First-principles data

monoclinic Sc5GaN6 (space group #10)
functional: HSE06
lattice constant a: 5.463 angstrom
cell length b: 3.144 angstrom
c: 7.689 angstrom
density: 4.760 g/cm3
avg. NN distance rNN: 2.206 angstrom
angle between the a and c axes of the conventional cell: 90.63 degrees

trigonal Be2HgZnSe4 (space group #156)
functional: PET-OMat-S+D3(BJ) (machine-learned potential)
remark: without LO-TO splitting
highest-frequency Γ mode without LO–TO splitting: 552 1/cm

orthorhombic Fr2TlIn3Cl6 (space group #38)
functional: HSE06
remark: doubtful: it includes the strain energy of another functional's geometry
ΔE_mix vs. I4/mmm FrTl2Cl3 and I4/mmm FrIn2Cl3: -3.511 meV atom⁻¹

monoclinic Au3CuAg2 (space group #12), ε_[010] = +3%, uniaxial
functional: PET-MAD-S 1.6 (machine-learned potential)
E(ε) − E(0): 1.996 meV atom⁻¹
uniaxial stress (tension positive): 1.477 GPa

monoclinic KAg2PO3S (space group #8)
functional: SevenNet-l3i5 (machine-learned potential)
bulk modulus K: 36 GPa

rhombohedral Ti3O (space group #167)
functional: PET-MAD-S 1.6 (machine-learned potential)
V/N: 13.6 Å3/atom
measured: Ti3O (P-31c): volume = 13.72 Å³/atom (diffraction)

orthorhombic HfMo2O (space group #65)
functional: HSE06
N(E) within ~0.2 eV of EF: 0.488 states/eV per atom
mean carrier speed at the Fermi energy: 4.861 10⁵ m/s

InGaAl2N3As (space group Pm)
functional: OFR2
N(E) within ~0.4 eV of EF: 0.115 states/eV per atom
ΔE_mix vs. Pm Ga2Al2N3As and Pm In2Al2N3As: 50.89 meV atom⁻¹